Calculations on TiNiZn (P63/mmc) with r2SCAN meta-GGA yield a ΔHf of -0.32 eV/atom.
With r2SCAN meta-GGA, we obtain for Ir2CoGe (I4/mcm) a D_calc of 15.67 g/cm^3, a cohesion energy of 5.78 eV/atom and a DOS(EF) of 0.36 per eV per atom.
With r2SCAN meta-GGA, we obtain for Cs3AuSn2 (R3) a magnetic moment per atom of 0.00 Bohr magnetons per atom.
With r2SCAN meta-GGA, we obtain for Cd3MnS4 (P3m1) a V/N of 24.4 Å³ per atom.
In the lab, LiHF2 (R-3m) shows a formation enthalpy of -942.5 kJ/mol (298.15 K, National Bureau of Standards evaluation of thermochemical data). Calculations on lithium bifluoride (LiHF2) (R-3m) with r2SCAN meta-GGA yield a ΔHf of -2.46 eV/atom.
With r2SCAN+U, we obtain for Fe3CrO6 (Pna21) a V/N of 10.6 Å³ per atom.
With r2SCAN meta-GGA, we obtain for Ba2CrNpO6 (P4/mmm) a largest site-resolved magnetic moment of 2.44 Bohr magnetons, a spontaneous magnetization of 0.00 T and an energy of the lowest non-ferromagnetic order relative to the ferromagnetic state of -34 meV per magnetic atom.
With r2SCAN meta-GGA, we obtain for TcRhSi2 (Pmn21) a V/N of 13.7 Å³ per atom.